First-principles data

Formula & Symmetry & System & Method & Remark & Result & observed \\
\hline
ordered Ge$_{0.5}$Si$_{2.5}$N$_4$ & No. 6 & (001) plane strained biaxially by +0.75% & HSE06@PBE & - & calculated E$_{gap}$ 5.47 eV & - \\
Ta2Nb2C3 & I4/mmm & - & PBEsol & - & mass per unit volume 11.23 g/cm³; average nearest-neighbor distance 2.159 Å; a-axis length 4.411 Å; c lattice constant 8.875 Å; average Ta-site bond length (5 nearest neighbors) 2.186 Å & - \\
Na3As-type Li$_3$P & - & (0001) plane strained biaxially by +2% & PBEsol & without LO-TO splitting & highest-frequency Γ mode without LO–TO splitting 488 cm⁻¹ & - \\
CsCl-type AlPd & - & (110) plane strained biaxially by -0.5% & MACE-MPA-0 (machine-learned potential) & without LO-TO splitting & highest-frequency Γ mode without LO–TO splitting 222 cm⁻¹ & - \\
CoMn$_2$B$_2$O$_6$ & No. 58 & - & PBE+U & - & largest on-site spin moment 4.640 Bohr magnetons & - \\
K2PdC2 & P-3m1 & - & HSE06@PBE & - & calculated E$_{gap}$ 2.33 eV & optical gap = 2.55 eV (at the absorption edge's inflection point, at an unstated temperature, by diffuse reflectance, on a powder) \\
ordered Sn$_{0.5}$Ge$_{0.5}$O$_2$ & - & two-dimensional crystal, uniaxial strain ε$_{xx}$ = -0.8%, x ∥ shortest lattice vector & PET-MAD-S 1.6 (machine-learned potential) & without LO-TO splitting & highest-frequency Γ mode without LO–TO splitting 637 cm⁻¹ & - \\
Al$_5$ScN$_6$ & No. 155 & - & LAK & - & calculated direct band gap 3.751 eV & - \\
AlGa$_2$NSb$_2$ & No. 119 & - & PET-MAD-S 1.6 (machine-learned potential) & - & single-crystal elastic constant C44 34.91 GPa & - \\
MnFe & P-6m2 & - & PBEsol & - & cell volume per atom 10.0 Å3/atom & - \\
V$_4$BiLiO$_{12}$ & No. 2 & - & CHGNet 0.3.0+D3(BJ) (machine-learned potential) & - & isotropic shear modulus μ (Hill approximation) 26.88 GPa; E$_{Hill}$ 70.84 GPa; Voigt-Reuss-Hill Poisson ratio ν$_{VRH}$ 0.318; polycrystalline longitudinal elastic wave velocity v$_l$ 4.597 km/s; v$_t$ (polycrystal) 2.377 km/s; Debye temperature (elastic) 347.4 K & - \\
ordered InP$_{0.4}$As$_{0.6}$ & No. 160 & - & PET-OMat-S (machine-learned potential) & - & E$_{form}$ -0.23 eV per atom & - \\